Computed values

Calculations on rhombohedral In2ZnS4 [R3m] with r2SCAN+D3(BJ) yield a lattice constant a of 3.874 Å, a lattice constant c of 36.64 Å, a density of 4.427 g/cm³ and a mean distance to the nearest neighbour of 2.437 Å. Experimentally, it has a = 3.85, c = 37.06 Å (triply primitive hexagonal cell) and a density of 4.42 g/cm³ ((III)a layered polytype). Calculations on LaSi2NbO8 [I-4m2] with r²SCAN yield a lattice constant a of 6.897 Å, a lattice constant c of 5.990 Å, a density of 4.848 g/cm³ and a mean distance to the nearest neighbour of 1.740 Å. With PBEsol, we obtain for InGaS2 [C2/c] a lattice constant a of 9.791 Å, a lattice constant b of 7.958 Å, a lattice constant c of 5.983 Å, a density of 4.436 g/cm³, a mean distance to the nearest neighbour of 2.454 Å and a β of the conventional cell of 127.0 °. Calculations on Mg3BN3 [P4/mmm] (+1% biaxial strain in the (001) plane) with r²SCAN yield a lattice constant a of 3.108 Å, a lattice constant c of 7.819 Å, a density of 2.765 g/cm³, a mean distance to the nearest neighbour of 1.750 Å, a shortest distance from B to its first shell of neighbours of 1.342 Å and a longest distance from B to its first shell of neighbours of 1.342 Å. As measured, Mg3BN3 (tetragonal, high-pressure phase) has a density of 2.8 g/cm³ (calculated from lattice parameters). With r²SCAN, we obtain for Ba2CaTe3 [P-3m1] a lattice constant a of 4.828 Å, a lattice constant c of 11.87 Å, a density of 4.832 g/cm³ and a mean distance to the nearest neighbour of 3.385 Å. Calculations on AlH3 [Immm] with r2SCAN+D3(BJ) yield a lattice constant a of 2.591 Å, a lattice constant b of 3.370 Å, a lattice constant c of 7.992 Å, a density of 1.428 g/cm³ and a mean distance to the nearest neighbour of 1.709 Å. When AlH3 (α, R-3c) is measured, the density is 1.477 g/cm³. With r²SCAN, we obtain for cinnabar-type CdTe [P3_121] (uniaxial strain ε = -0.5% along [1-100]) a lattice constant a of 4.546 Å, a lattice constant c of 10.49 Å, a density of 6.351 g/cm³, a mean distance to the nearest neighbour of 2.868 Å, a shortest distance from Cd to its first shell of neighbours of 2.868 Å and a longest distance from Cd to its first shell of neighbours of 2.873 Å. Experiment gives unstrained CdTe (F-43m) a density of 5.854 g/cm³ (given as specific gravity). Calculations on delta-Ni2Al3 (uniaxial strain ε = -1% along [11-20]) with r²SCAN yield a lattice constant a of 4.006 Å, a lattice constant c of 4.870 Å, a density of 4.899 g/cm³, a mean distance to the nearest neighbour of 2.414 Å, a shortest distance from Ni to its first shell of neighbours of 2.406 Å and a longest distance from Ni to its first shell of neighbours of 2.726 Å. Experimentally, unstrained Ni2Al3 (P-3m1) has a = 4.036, c = 4.896 Å. Experimentally, unstrained Ni2Al3 (hexagonal, P-3m1) has a density of 4.76 g/cm³. Calculations on beta-TiAl2O5 [Cmcm] (uniaxial strain ε = -2% along [001]) with r²SCAN yield a lattice constant a of 3.622 Å, a lattice constant b of 9.366 Å, a lattice constant c of 9.477 Å, a density of 3.757 g/cm³, a mean distance to the nearest neighbour of 1.853 Å and a shortest distance from Ti to its first shell of neighbours of 1.828 Å. When TiAl2O5 (orthorhombic pseudobrookite type, Cmcm) is measured, a = 3.593, b = 9.431, c = 9.637 Å (powder, 300 K, Cmcm setting, time-of-flight neutron diffraction, on the paper's own axes). When unstrained TiAl2O5 (Cmcm) is measured, the density is 3.68 g/cm³. With r2SCAN+D3(BJ), we obtain for HfZrTiS6 (hafnium zirconium titanium sulfide) [Cm] (uniaxial strain ε = -1.2% along [010]) a lattice constant a of 13.22 Å, a lattice constant b of 3.534 Å, a lattice constant c of 8.495 Å, a density of 4.421 g/cm³, a mean distance to the nearest neighbour of 2.479 Å and a shortest distance from Zr to its first shell of neighbours of 2.537 Å. With PBEsol, we obtain for intermetallic ZnInAl3 [Cm] a lattice constant a of 5.651 Å, a lattice constant b of 5.647 Å, a lattice constant c of 6.591 Å, a density of 4.563 g/cm³, a mean distance to the nearest neighbour of 2.641 Å and a mean distance from Zn to its 5 nearest neighbours of 2.582 Å. With PBEsol, we obtain for PtTe [P42/mmc] a lattice constant a of 3.934 Å, a lattice constant c of 6.757 Å, a density of 10.25 g/cm³ and a mean distance to the nearest neighbour of 2.593 Å. With r²SCAN, we obtain for AlInPAs [R3m] (ε_biax = -0.5% in the (0001) plane) a lattice constant a of 4.075 Å, a lattice constant c of 20.07 Å, a density of 4.274 g/cm³, a mean distance to the nearest neighbour of 2.428 Å, a shortest distance from In to its first shell of neighbours of 2.525 Å and a longest distance from In to its first shell of neighbours of 2.639 Å. Calculations on intermetallic HfZr2Au [P4/mmm] with r²SCAN yield a lattice constant a of 3.204 Å, a lattice constant c of 8.288 Å, a density of 10.89 g/cm³ and a mean distance to the nearest neighbour of 3.032 Å. With r²SCAN, we obtain for Mg3Hg2ZnTe6 (magnesium mercury zinc telluride) [P3m1] a lattice constant a of 4.557 Å, a lattice constant c of 22.34 Å, a density of 5.394 g/cm³ and a mean distance to the nearest neighbour of 2.773 Å. With r²SCAN, we obtain for ScIn2Te2S2 [Cm] a lattice constant a of 13.54 Å, a lattice constant b of 3.974 Å, a lattice constant c of 7.119 Å, a density of 5.205 g/cm³, a mean distance to the nearest neighbour of 2.724 Å and a β of the conventional cell of 98.37 °. With r²SCAN, we obtain for CaPtPb2O6 (calcium platinum lead oxide) [Cmmm] (external pressure of 5 GPa) a lattice constant a of 7.497 Å, a lattice constant b of 10.59 Å, a lattice constant c of 3.432 Å, a density of 9.091 g/cm³, a mean distance to the nearest neighbour of 2.084 Å and a shortest distance from Pb to its first shell of neighbours of 2.146 Å. Calculations on LiYSTe [R-3m] with r²SCAN yield a lattice constant a of 4.515 Å, a lattice constant c of 34.14 Å, a density of 4.224 g/cm³ and a mean distance to the nearest neighbour of 2.737 Å. With r²SCAN, we obtain for Ti2V3C4 (titanium vanadium carbide) [C2/m] (external pressure of 4 GPa) a lattice constant a of 9.744 Å, a lattice constant b of 2.943 Å, a lattice constant c of 7.228 Å, a density of 5.421 g/cm³, a mean distance to the nearest neighbour of 2.015 Å and a shortest distance from C to its first shell of neighbours of 1.965 Å. With r²SCAN, we obtain for BeCd2Te3 (beryllium cadmium telluride) [P3m1] (ε_biax = -1.2% in the (0001) plane) a lattice constant a of 4.360 Å, a lattice constant c of 22.19 Å, a density of 5.605 g/cm³, a mean distance to the nearest neighbour of 2.635 Å, a shortest distance from Cd to its first shell of neighbours of 2.778 Å and a longest distance from Cd to its first shell of neighbours of 2.809 Å. With r²SCAN, we obtain for MgCa2F6 (magnesium calcium fluoride) [P-31m] (uniaxial strain ε = -3% along [0001]) a lattice constant a of 5.673 Å, a lattice constant c of 4.273 Å, a density of 3.046 g/cm³, a mean distance to the nearest neighbour of 2.081 Å, a shortest distance from F to its first shell of neighbours of 2.031 Å and a longest distance from F to its first shell of neighbours of 2.253 Å. With r²SCAN, we obtain for SnHgCu2Se3Te [Cm] a lattice constant a of 8.441 Å, a lattice constant b of 8.428 Å, a lattice constant c of 7.186 Å, a density of 6.467 g/cm³, a mean distance to the nearest neighbour of 2.496 Å and a β of the conventional cell of 125.5 °. With r²SCAN, we obtain for CdHgBe2Te4 (cadmium mercury beryllium telluride) [P3m1] a lattice constant a of 4.278 Å, a lattice constant c of 14.50 Å, a density of 6.080 g/cm³ and a mean distance to the nearest neighbour of 2.584 Å. Calculations on TiMoN2 [Pmmn] with r²SCAN yield a lattice constant a of 2.876 Å, a lattice constant b of 5.399 Å, a lattice constant c of 4.975 Å, a density of 7.386 g/cm³ and a mean distance to the nearest neighbour of 2.127 Å.